How well do first-principles methods describe 1T-ZrS2?

Static dielectric constant. Calculations give 30 with r2SCAN+D4, 25.6 with hybrid DFT (HSE06), 27.9 with HSE06+D3, 29.8 with DFT (r2SCAN), 25.6 with PBE0, 35.4 with DFT-PBEsol, 30 with r2SCAN+D3, 30 with r2SCAN+rVV10, 36.5 with PBE+D3, 33 with DFT-PBE, 36.9 with DFT (LDA), 30 with r2SCAN and r2SCAN+rVV10, 27.5 with HSEsol and 25.1 with r2SCAN0. Measurements give 34.5 (CdI2 type, in the basal plane, 298 K, from oscillator fit to reflectance, infrared reflectance).

Lattice thermal conductivity at 300 K. Calculations give 12.52 W/(m K) with PET-OMAD-S+D3(BJ) (machine-learned potential), 12.09 W/(m K) with Boltzmann equation in r2SCAN+D4, 12.27 W/(m K) with Boltzmann equation in r2SCAN+rVV10, 12 W/(m K) with r2SCAN+rVV10, 12.09 W/(m K) with rev-vdW-DF2, 13.38 W/(m K) with r2SCAN+D3(BJ), 10.88 W/(m K) with PET-OMat-S+D3(BJ) (machine-learned potential) and 10.07 W/(m K) with rVV10. Experiment gives 2.22 W/(m K) (thermal conductivity).

Lattice constant c. Calculations give 6.551 Å with hybrid DFT (HSE06), 6.055 Å with r2SCAN-L, 5.886 Å with DFT-PBEsol, 6.758 Å with DFT-PBE, 6.1 Å with DFT (r2SCAN), 5.781 Å with vdW-DF3-opt2, 6.28 Å with BEEF-vdW, 6.619 Å with PBE0, 5.829 Å with optB86b-vdW, 5.642 Å with HSE06+D3, 6.113 Å with r2SCAN0, 5.839 Å with r2SCAN+D3(BJ), 5.997 Å with HSEsol and 5.653 Å with DFT (LDA). In the lab it is 5.827 Å (CdI2 type), 5.87 Å (CdI2 type) and 5.86 Å (CdI2 type (C6)).

Bulk modulus. Calculations give 27 GPa with DFT (r2SCAN), 37 GPa with r2SCAN+rVV10, 41.22 GPa with PET-OMat-S+D3(BJ) (machine-learned potential), 37.89 GPa with r2SCAN+D3(BJ), 45.7 GPa with DFT (LDA), 39.03 GPa with rVV10, 34 GPa with r2SCAN+D4 and 37.26 GPa with rev-vdW-DF2. Experiment gives 32.7 GPa (powder, synchrotron XRD without pressure medium).

Highest zone-center phonon (calculated without LO-TO splitting). Calculations give 317 cm⁻¹ with BEEF-vdW, 324 cm⁻¹ with r2SCAN-L, 323 cm⁻¹ with PBE+D3, 326 cm⁻¹ with DFT (LDA), 342 cm⁻¹ with HSEsol, 328 cm⁻¹ with PET-OMAD, harmonic, on a structure that the potential relaxed and DFT didn't, 341 cm⁻¹ with hybrid DFT (HSE06), 343 cm⁻¹ with PBE0, 323 cm⁻¹ with DFT-PBEsol, 320 cm⁻¹ with rev-vdW-DF2, 327 cm⁻¹ with DFT (r2SCAN), 301 cm⁻¹ with vdW-DF2, 319 cm⁻¹ with DFT-PBE and 329.6 cm⁻¹ with r2SCAN+D3(BJ). In the lab it is 332.7 cm⁻¹ (1T trigonal (phase I), powder, Raman scattering).

Band gap. Calculations give 0.81 eV with rVV10, 1.38 eV with HSE06+D3, 2.64 eV with PBE0, 1.86 eV with DD-r2SCANH with spin-orbit coupling, 1.45 eV with MGGAC, 1.94 eV with GW (G0W0@r2SCAN), 1.85 eV with DD-r2SCANH with spin-orbit coupling, on the r2SCAN+rVV10 structure, 1.93 eV with G0W0@r2SCAN, plus r2SCAN's shift by spin-orbit coupling, on the r2SCAN+rVV10 structure, 2.04 eV with HISS+SOC, 1.37 eV with SCAN, 1.13 eV with DFT-PBE, 0.74 eV with DFT (LDA), 1.77 eV with GW (G0W0@PBEsol) and 0.77 eV with DFT-PBEsol. Experiment gives 1.82 eV, 1.7 eV, 1.68 eV (1T octahedral layered) and 1.78 eV (single crystal, optical absorption).